Hf2S [P63/mmc] by r2SCAN -> min. optical phonon freq. at Γ (imag. as negative) 78.98 cm-1
Hf3Ti3In2 [C222] by r²SCAN+D3(BJ)-ATM -> E_form -0.17 eV/atom
Sc2ZnO4 [R3m] by PBEsol -> static εr 21.2
SrLaAg2Bi2 [P-3m1] by r²SCAN+SOC -> E_form -0.67 eV/atom
Rb2CaMgSb2 [P-4m2] by PBEsol -> bulk modulus B 21 GPa
VPdS2 [P-6m2] by AM05 -> atomic volume 15.2 Å3/atom
CsLaTe2 [R-3m] by optB88-vdW -> Debye temperature (elastic) 165.5 K
Cd2GaPN4 [Pmn21] by MGGAC -> reciprocal of the direction-averaged inverse hole effective mass 1.284 m0
Cd3ZnSTe3 [R3m] by r²SCAN+D4 -> atomic volume 30.6 Å3/atom
Sn2MnTe4 [C2/m] by MGGAC -> magnetic moment 0.58 μ_B/atom
TlCu3S2 [C2/m] by r2SCAN -> E_form -0.30 eV/atom [lab value: formation enthalpy = -159 kJ/mol (298 K, EMF)]
cubic KTaO3, started as P4mm by r2SCAN (remark: doubtful: the cell's symmetry or starting geometry may have kept it from a lower structure) -> atomic volume 12.7 Å3/atom [lab value: volume = 12.69 Å³/atom (298 K, diffraction)]
Ba4SiGeO8 [Pmn21] by PET-OMat-S (machine-learned potential) -> min. optical phonon freq. at Γ (imag. as negative) 11.09 cm-1
CoNi3 [R-3m] by HSE06 -> theoretical band gap 0.00 eV
In2Se2BrI [Cm] by LDA (remark: doubtful: it relaxed to a cell whose proportions differ from the given one's by over 8%; without LO-TO splitting) -> highest-frequency Γ mode without LO–TO splitting 229 cm-1
CaLaPdAg [Amm2] by r2SCAN -> electrical resistivity at 300 K 30.7 micro-ohm cm
Ba4MnZn3Ge4 [I-42m] by HSEsol -> atomic volume 25.8 Å3/atom
GeSi9 [Imm2] by LDA -> E_form 0.00 eV/atom
BaSr2Zn [P4mm] by PBEsol -> E_form -0.08 eV/atom
Ba2AgCuTe2F2 [P-4m2], at 4 GPa by r²SCAN+D3(BJ)-ATM (remark: without LO-TO splitting) -> highest-frequency Γ mode without LO–TO splitting 268 cm-1
Ba3Ag2Cd2As4 [P-3m1] by r2SCAN -> atomic volume 27.8 Å3/atom
NaLi2Sb [Fm-3m] by HSE06 -> theoretical band gap 1.22 eV
Y6Al2CrN3 [C2/m] by HSEsol (remark: not the ground state) -> magnetic moment 0.41 μ_B/atom
Mg3Zn3GeO8 [C2/m] by r²SCAN+D3(BJ) (remark: without LO-TO splitting) -> highest-frequency Γ mode without LO–TO splitting 623 cm-1